First-principles data

dithallium telluride (P6₃/mmc, no. 194) by r²SCAN+rVV10 → mean atomic volume 32.6 Å3/atom [experiment: Tl2Te (C2/c): volume = 32.68 Å³/atom (293 K, diffraction)]
Ca₃Hf₂Ge (P4/nmm, no. 129) by DFT (r2SCAN) → mean atomic volume 30.1 Å3/atom
Mn₄IrAl (Amm2, no. 38) by DFT (r2SCAN) → mean atomic volume 14.0 Å3/atom
CsPO3 (P212121) by r²SCAN0 → mean atomic volume 18.4 Å3/atom
Cs4Ca10BrClF22 (Amm2), no spin by DFT (r2SCAN) → mean atomic volume 17.7 Å3/atom
MgO (Fm-3m) by r²SCAN+U → mean atomic volume 9.3 Å3/atom [experiment: volume = 9.35 Å³/atom (300 K, diffraction)]
TaVMn₄ (F-43m, no. 216) by DFT (r2SCAN) → mean atomic volume 13.5 Å3/atom
ZrRu₂O₆ (P6₃/mcm, no. 193) by DFT (r2SCAN) → mean atomic volume 11.4 Å3/atom
Mn4Fe4C (I4/mmm) by DFT (r2SCAN) → mean atomic volume 11.3 Å3/atom
NdCuO₃ (R-3c, no. 167) by hybrid DFT (HSE06) → mean atomic volume 11.1 Å3/atom
HfTi₂ (P6/mmm, no. 191) by DFT (r2SCAN) → mean atomic volume 19.1 Å3/atom
Y₂Mg₂O₅ (R32, no. 155) by DFT (r2SCAN) → mean atomic volume 12.8 Å3/atom
Ga₂SiO₃ (Cmc2₁, no. 36) by DFT (r2SCAN) → mean atomic volume 13.2 Å3/atom
La₃GaP₄ (Pmn2₁, no. 31) by r²SCAN+rVV10 → mean atomic volume 26.0 Å3/atom
RuSF₂ (P2₁/c, no. 14) by r²SCAN+rVV10 → mean atomic volume 13.9 Å3/atom
Si₂O₃NH (R-3m, no. 166) by r²SCAN+rVV10 → mean atomic volume 19.1 Å3/atom
MnCr₅N₃ (Cm, no. 8) by DFT (PBEsol) → mean atomic volume 9.3 Å3/atom
Mg₃RuO₅ (P2₁/m, no. 11) by DFT (r2SCAN) → mean atomic volume 9.8 Å3/atom
CuAlSn₂ (Cmmm, no. 65) by DFT (r2SCAN) → mean atomic volume 23.8 Å3/atom
Y3ScO6 (R3) by DFT (r2SCAN) → mean atomic volume 13.8 Å3/atom
MnAl₃Ge (Cmcm, no. 63) by DFT (r2SCAN) → mean atomic volume 15.9 Å3/atom
LaScC2 (C2/m) by r²SCAN+rVV10 → mean atomic volume 17.3 Å3/atom
potassium monoxide (P6₃/mmc, no. 194) by DFT (r2SCAN) → mean atomic volume 19.3 Å3/atom [experiment: K2O (Fm-3m): volume = 22.22 Å³/atom (diffraction)]
Cr2GeTe3 (P21/m) by r²SCAN+rVV10 → mean atomic volume 24.9 Å3/atom